DFT results

Formula; Space group; System; Method; Remark; Result; experimental value
goethite (HFeO2); Pnma; +0.5% uniaxial strain along [100]; PBE; -; electron effective mass m* 2.50 m0; -
beta-tin Si; I41/amd; -; r²SCAN; -; bulk elastic modulus 109 GPa; Si (Fd-3m): bulk modulus 98.8 GPa (isothermal)
mu-Nb6Co7; -; (0001)-plane biaxial strain: +3%, cell clamped out of plane; PET-OMat-S (machine-learned potential); -; "elastic strain energy 31.62 meV per atom; mean in-plane normal stress in the tension-positive convention 11.50 GPa"; -
Cu2GaAlTe4; I-4; -; PBE+D3(BJ); -; computed band-gap energy 0.40 eV; Cu2GaAlTe4 (alloy, I-42d): band gap 1.45 eV (nanostructure)
Li2PbIn; Fm-3m; -; PBEsol+D3(BJ); -; V/N 18.7 Å³ per atom; -
BaAl2ZrO6; R32; -; r²SCAN; without LO-TO splitting; maximum zone-center phonon frequency (no LO-TO splitting) 762 cm-1; -
CaMg2As2; P-3m1; +0.8% biaxial strain parallel to (0001); PBEsol; -; static relative permittivity 16.0; -
ordered W0.5Mo0.5; P4/mmm; -; PBE; -; "lattice parameter along the a axis 3.170 angstrom; c 9.516 angstrom; calculated density 14.58 g/cm3; mean nearest-neighbor separation 2.744 angstrom; smallest separation between any tungsten atom and another atom 2.745 angstrom"; -
In3GaP3As; Imm2; Imm2 order with 50% unlike pairs; MACE-MPA-0+D3(BJ) (machine-learned potential); -; energy relative to the ordered Pm structure -9.536 meV per atom; -
HgMgSeTe; R3m; -; WC; doubtful: the gap is so narrow that the bands may be inverted; hole effective mass (harmonic mean over directions) 0.072 m0; -
Cu2GaAlO4; P2/m; at a pressure of 7.5 GPa; PET-OMAD-S (machine-learned potential); -; V/N 10.0 Å³ per atom; -
Co3PO7; R3m; -; PBE+U; -; "lattice parameter along the a axis 7.945 angstrom; c 6.862 angstrom"; -